Computed values

Compound & Space group & Case & lab value & Method & Remark & Result \\
\hline
ReMoW$_{2}$S$_{8}$ & P$\bar{6}$m2, #187 & - & - & rev-vdW-DF2 & - & average volume per atom 17.9 A^3/atom \\
delta-tungsten mononitride & P$\bar{6}$m2, #187 & at 8 gigapascals & - & PET-MAD-S 1.6 (machine-learned potential) & - & lowest zone-center optical phonon frequency (negative if imaginary) 430.8 cm-1 \\
wurtzite zinc telluride & - & - & volume = 27.59 Å³/atom (diffraction) & PET-MAD-S 1.6+D3(BJ) (machine-learned potential) & - & average volume per atom 28.0 A^3/atom \\
AlB2-type VB2 & P6/mmm & - & volume = 7.93 Å³/atom (295 K, diffraction) & vdW-DF-cx & - & average volume per atom 7.8 A^3/atom \\
beta-gallium nitride & - & -2.4% isotropic strain within the (001) plane & unstrained GaN (zinc blende, F-43m): electronic permittivity = 5.35 (single crystal, 300 K) & DFT-r2SCAN & - & mean high-frequency relative permittivity 5.411 \\
ordered Ge$_{0.125}$Si$_{0.875}$C & P3m1, #156 & - & - & DFT-PBEsol & - & average volume per atom 10.5 A^3/atom \\
In$_{2}$CuAgSe$_{2}$S$_{2}$ & P$\bar{4}$, #81 & (100) in-plane biaxial strain of +1.6%, no out-of-plane cell relaxation & - & DFT-PBE & - & E$_{strained}$ − E$_{unstrained}$ 3.937 meV/atom; average in-plane stress (σ$_{xx}$ + σ$_{yy}$)/2 (tensile > 0) 1.706 GPa \\
VTaO$_{5}$ & I4mm, #107 & - & - & RPBE & doubtful: the gap is so narrow that the bands may be crossed or inverted & calculated band gap 0.11 eV \\
VBiTe$_{4}$ & P$\bar{6}$m2, #187 & - & - & PBE+D3(BJ) & - & formation energy -0.07 eV/atom \\
CuGaS$_{2}$ (copper gallium sulfide) & Pmm2, #25 & - & CuGaS2 (I-42d): band gap = 2.43 eV & WC & - & calculated band gap 0.62 eV \\
ordered Ga$_{0.5}$Al$_{0.5}$P & P$\bar{4}$m2, #115 & +1% isotropic strain within the (001) plane & - & rSCAN & - & E$_{strained}$ − E$_{unstrained}$ 1.826 meV/atom; average in-plane stress (σ$_{xx}$ + σ$_{yy}$)/2 (tensile > 0) 1.414 GPa \\
bcc sodium & - & - & - & AM05 & - & electronic density of states near the Fermi level (within about 0.2 eV) 0.455 states/eV per atom; average v$_{F}$ 10.70 10⁵ m/s \\
TiNbN$_{2}$ & P3m1, #156 & - & - & DFT-PBEsol & - & electronic density of states near the Fermi level (within about 0.2 eV) 0.676 states/eV per atom; average v$_{F}$ 2.937 10⁵ m/s \\
ZrO2 & P42/nmc & +2.4% biaxial strain in the (001) plane, other dimensions held & unstrained ZrO2 (tetragonal, P42/nmc): highest zone-centre phonon = 648 cm⁻¹ (powder, Raman spectroscopy) & DFT-PBEsol & without LO-TO splitting & highest-frequency Γ mode without LO–TO splitting 614 cm-1 \\
1T-niobium ditelluride & P$\bar{3}$m1, #164 & - & - & vdW-DF-cx & doubtful: it includes the strain energy of another functional's geometry & formation energy -0.40 eV/atom \\
CSi$_{3}$O$_{8}$ & C2/m, #12 & - & - & r2SCAN+D3(BJ) & - & orientationally averaged effective hole mass (harmonic average) 1.490 mₑ \\
MnFe2CoNi8 & Pmm2 & - & - & MEAM (force field) & - & Hill-averaged shear modulus G$_{H}$ 85.72 GPa; aggregate Young's modulus Y (VRH) 222.8 GPa; Poisson's ratio (Hill) 0.299; longitudinal sound speed in the polycrystalline material 5.919 km/s; transverse wave speed c$_{T}$ in a polycrystalline solid 3.167 km/s; θ$_{D}$^el 469.9 K \\
SnSiGe$_{2}$O$_{8}$ & C2/m, #12 & ordered, space group C2/m, 33% unlike pairs & - & MS2 & doubtful: it includes the strain energy of another functional's geometry & formation energy -1.88 eV/atom \\
AlGa$_{3}$N$_{2}$As$_{2}$ & P3m1, #156 & - & - & DFT-PBEsol & - & formation energy -0.24 eV/atom \\
dhcp aluminum & - & (0001) in-plane biaxial strain of +3%, no out-of-plane cell relaxation & - & revPBE & - & electronic density of states near the Fermi level (within about 0.2 eV) 0.439 states/eV per atom; average v$_{F}$ 12.72 10⁵ m/s \\
Cs$_{2}$SeBr$_{6}$ (cesium hexabromoselenate) & Fm$\bar{3}$m, #225 & - & - & HSE06@PBE & - & calculated minimum direct band gap 3.147 eV \\
AlB5N6 & P-62m & +3% uniaxial strain along [1-100] & - & HSE06@PBE & - & calculated band gap 5.10 eV \\
Cu$_{3}$Fe$_{5}$ & I4/mmm, #139 & - & - & DFT-r2SCAN & - & total magnetic moment per atom 1.74 Bohr magnetons per atom \\
Al$_{2}$Ni$_{8}$CoTa & P4/mmm, #123 & - & - & DFT-PBE & - & maximum atom-resolved spin moment 0.390 μB \\
LaKSiS$_{4}$ & P2$_{1}$/m, #11 & - & - & DFT-PBEsol & - & average volume per atom 25.1 A^3/atom \\
Sn2Re2S7Se & P3m1 & - & - & PBE+D3(BJ) & - & formation energy -0.22 eV/atom \\
2H-SiC & P63mc & -3% uniaxial strain along [1-100], other dimensions held & unstrained SiC (cubic, F-43m): smallest direct gap = 6.0 eV (300 K) & HSE06@PBE & - & calculated minimum direct band gap 5.109 eV \\
SbO & Pm$\bar{3}$m, #221 & - & - & PET-OMat-S (machine-learned potential) & - & longitudinal sound speed in the polycrystalline material 4.817 km/s; transverse wave speed c$_{T}$ in a polycrystalline solid 2.324 km/s; θ$_{D}$^el 302.8 K \\
BiSbO$_{4}$ (bismuth antimonate) & Cmmm, #65 & +2.4% strain along the [010] axis, no transverse cell relaxation & - & HSE06@PBE & - & calculated band gap 1.92 eV \\
BaSnF6 & R-3 & - & - & DFT-PBEsol & - & average volume per atom 21.8 A^3/atom \\
ordered Hf$_{0.5}$Ti$_{0.5}$C & Pmmn, #59 & - & - & DFT-r2SCAN & doubtful: it includes the strain energy of another functional's geometry & formation energy -1.06 eV/atom \\
rhombohedral KNbO3 & R3m & at 6 GPa & KNbO3 (R3m) at ambient pressure: highest zone-centre phonon = 600 cm⁻¹ (A1(TO) frequency) & SevenNet-0 (machine-learned potential) & without LO-TO splitting & highest-frequency Γ mode without LO–TO splitting 564 cm-1 \\